Calculated properties

Within harmonic phonons in HSE06+D3 (as a correction to r2SCAN+rVV10's), lead thorium zirconium oxide (Pb$_{2}$ThZrO$_{6}$) (space group P4bm) (element: Zr) (remark: relaxed again to a c axis 8% shorter than its try's) is found to have a lowest zone-center optical phonon frequency (HSE06, imaginary shown as negative) of -58 cm-1, a highest Γ-point phonon frequency without LO-TO splitting (HSE06) of 680 cm-1, a minimum phonon frequency over cell-doubling q-points from HSE06 (negative values denote imaginary frequencies) of -57 cm-1, a frequency of the most unstable phonon mode in HSE06 (negative, or 0 if all modes are stable) of -58 cm-1 and a maximum phonon frequency (HSE06) of 730 cm-1.
K$_{8}$Sr$_{4}$Hg$_{4}$BiSb$_{3}$As$_{4}$ (space group Pm) was studied in hybrid DFT (HSE06), where its computed bandgap energy equals 0.35 eV.
ZnBe2Se3 (space group I-4m2) was studied in r2SCAN+rVV10, where its density equals 4.72 g/cm³, its decomposition energy (negative if stable) equals 23 meV/atom and its E$_{coh}$ per atom equals 3.81 eV/atom.
Within DFT (r2SCAN), TaGeSi (space group I4mm) is found to have a bulk elastic modulus of 175 GPa.
cesium iodate (space group Pmn2$_{1}$) was studied in DFT (r2SCAN), where its computed bandgap energy equals 3.43 eV. Measurements on CsIO3 (R3m) find a band gap of 4.2 eV (powder).
Within DFT (r2SCAN), vanadium nickel boride (V$_{3}$NiB$_{5}$) (space group Cmcm) is found to have a density of 5.90 g/cm³, a decomposition energy (negative if stable) of 31 meV/atom and a DOS at the Fermi level of 0.39 per eV per atom.
Within hybrid DFT (HSE06), Bi2Sb2TeSe5S2 (space group Cm) is found to have a computed bandgap energy of 1.17 eV.
Within linear response in PBEsol, zirconium niobium carbide (ZrNb$_{2}$C$_{3}$) (space group I4/mmm) is found to have a λ$_{e}$-ph of 0.73.
ordered In$_{0.8}$Ga$_{0.2}$N (space group P2$_{1}$) was studied in Meep, on r2SCAN with the gap of HSE06, where its wire-grid polarizer extinction ratio at 193 nm equals 45.0 dB and its wire-grid transmission for the passed polarisation at 193 nm equals 27 %.
Within DFT (r2SCAN), wurtzite-kesterite silver zinc tin sulfide is found to have a modulus of elasticity in shear of 17 GPa and an E of 48 GPa.
the Sc-Ni-Al compound ScNiAl$_{2}$ (space group Cmcm) was studied in DFT (r2SCAN), where its bulk elastic modulus equals 114 GPa.
Within r2SCAN+U, MoO3 (space group P63/m) is found to have a modulus of elasticity in shear of 28 GPa and an E of 69 GPa.
Within HSEsol, cesium gallium phosphide (CsGaP) (space group P4$_{2}$/mcm) is found to have a computed bandgap energy of 0.98 eV.
Within DFT (r2SCAN), Cs$_{4}$ZnGa$_{2}$SnTe$_{8}$ (space group P2) is found to have a modulus of elasticity in shear of 5 GPa and an E of 14 GPa.
The (0001) facet of rubidium copper oxide (RbCu$_{3}$O$_{2}$) (space group P$\bar{3}$m1) was studied in DFT (r2SCAN), where its surface energy σ equals 0.29 J m-2.
ordered ZnSb$_{0.5}$As$_{0.5}$ (space group Pca2$_{1}$) (temperature: 600, bands: hse06, carriers: holes, doping: 19) was studied in AMSET without the carriers' screening of phonons (r2SCAN's bands fitted to HSE06's, with spin-orbit coupling), where its hole mobility at 600 K (AMSET) equals 204 cm²/(V s), its AMSET hole mobility along the second-best axis at 600 K equals 131 cm²/(V s), its relative contribution of polar optical phonons to hole scattering in the pure crystal at 600 K equals 97 %, its hole POP scattering rate at 600 K (undoped crystal) equals 30.2 per ps, its hole mobility at p = 10¹⁹ cm⁻³ and 600 K (AMSET) equals 165 cm²/(V s) and its p-type conductivity at p = 10¹⁹ cm⁻³ and 600 K (AMSET) equals 264 S/cm.
Ru$_{2}$Ga$_{2}$Ge$_{6}$Te$_{3}$ (space group P$\bar{6}$m2) was studied in hybrid DFT (HSE06), where its computed bandgap energy equals 0.00 eV.
iron nickel boride (Fe$_{3}$Ni$_{3}$B$_{2}$) (space group P2$_{1}$) was studied in DFT (r2SCAN), where its average volume per atom equals 9.6 A^3/atom.
Within DFT (r2SCAN), yttrium gallium ruthenium oxide (Y$_{2}$GaRuO$_{6}$) (space group P2$_{1}$/c) (remark: the magnetic order is undecided) is found to have a net magnetic moment μ of 0.00 μ_B/atom.
Within HSE06+D3, HfSeS2 (space group P21/m) is found to have a computed minimum direct band gap of 1.17 eV, a density of 6.43 g/cm³ and a decomposition energy (negative if stable) of 57 meV/atom.
Within r2SCAN+U, strontium tungsten oxide (SrW$_{2}$O$_{6}$) (space group C2/m) (remark: without scattering by spins) is found to have a r2SCAN+U phonon thermal conductivity in the a direction at 300 K from Boltzmann transport theory of 5.17 W/(m K), a b-axis lattice thermal conductivity κ$_{l}$ at T = 300 K from Boltzmann transport theory at the r²SCAN+U level of 5.79 W/(m K), a c-axis lattice thermal conductivity at 300 K from the Boltzmann transport equation with r2SCAN+U of 3.03 W/(m K), a largest eigenvalue of κ$_{lat}$ (r2SCAN+U, phonon BTE, T = 300 K) of 5.79 W/(m K) and a r2SCAN+U BTE mean phonon thermal conductivity at 300 K neglecting phonon-isotope scattering of 4.69 W/(m K).
Within r2SCAN+rVV10, lithium copper molybdenum nitride (LiCuMo$_{2}$N$_{4}$) (space group R3m) is found to have a bandwidth of hyperbolic dispersion of 0.00 eV, a C* value in CIELAB colour space of 4, a L* value of 63, an a* of -2, a CIELAB yellow-blue coordinate b* of -4 and a lowest of the three principal plasma energies of 1.10 eV.
Within phonons alone in PBEsol, with the spins held in order, at 300 K, CoNi6Pd (space group Fm-3m) is found to have a ρ$_{ph}$(300 K) of 2.37 uOhm cm and an electron MFP for e-ph scattering ℓ$_{e}$-ph(300 K) of 62.3 nm.
strontium tungsten oxide (SrW$_{2}$O$_{7}$) (space group P2$_{1}$/c) was studied in DFT (r2SCAN), where its average volume per atom equals 12.9 A^3/atom.
TlHf3N (space group Cmcm) (spin-orbit: if heavy) was studied in the bands' velocities (r2SCAN, with PBEsol's spin-orbit correction), where its ω$_{p}$ (r2SCAN + SOC correction, if any) equals 3.60 eV.
Within r2SCAN+rVV10, sphalerite zinc selenide(100) surface is found to have a surface energy σ of 0.73 J m-2. In the lab, ZnSe (F-43m) shows a surface energy of 0.6 J/m² ((110) face, fracture energy, fracture experiments).
Within DD-r2SCANH with spin-orbit coupling, ordered Hg$_{0.25}$Zn$_{0.75}$Te (space group Pmn2$_{1}$) is found to have a difference between the lowest direct and fundamental band gaps (E$_{dir}$ − E$_{g}$) in DD-r2SCANH of 0.00 eV.
Within DFT (r2SCAN), the (130) facet of magnesium chromium tin nitride (Mg$_{7}$CrSn$_{4}$N$_{12}$) (space group Pmn2$_{1}$) (spin-unpolarized) is found to have a surface energy σ of 1.55 J m-2.
Within r2SCAN+U, Ag$_{2}$NiGeO$_{4}$ (space group P2/m) is found to have an average volume per atom of 11.9 A^3/atom.
15R-zinc sulfide was studied in DFT (r2SCAN), where its lattice thermal conductivity along the most conductive direction at 300 K (BTE, r2SCAN) equals 32.77 W/(m K).
Within r2SCAN+rVV10, ordered In$_{0.25}$Al$_{0.75}$As (space group I$\bar{4}$2m) is found to have a r2SCAN phonon thermal conductivity in the a direction at 300 K from Boltzmann transport theory of 25.78 W/(m K), a lattice thermal conductivity along the b axis at 300 K (BTE, r2SCAN) of 25.78 W/(m K), a κ$_{L}$ along c at 300 K (r2SCAN-BTE) of 19.15 W/(m K), a thermal-conductivity-weighted median phonon mean free path at 300 K from r2SCAN BTE calculations of 345.8 nm, a Tr(κ$_{L}$)/3 of the isotopically pure material at 300 K (BTE, r2SCAN functional) of 23.63 W/(m K) and a four-phonon (4ph) share of scattering among the phonons responsible for heat transport at 300 K from the Peierls–Boltzmann equation in r2SCAN of 12.9 %.
Ba$_{3}$Sr$_{2}$Ge$_{2}$N$_{6}$ (space group C2/m) was studied in hybrid DFT (HSE06), where its computed bandgap energy equals 2.25 eV.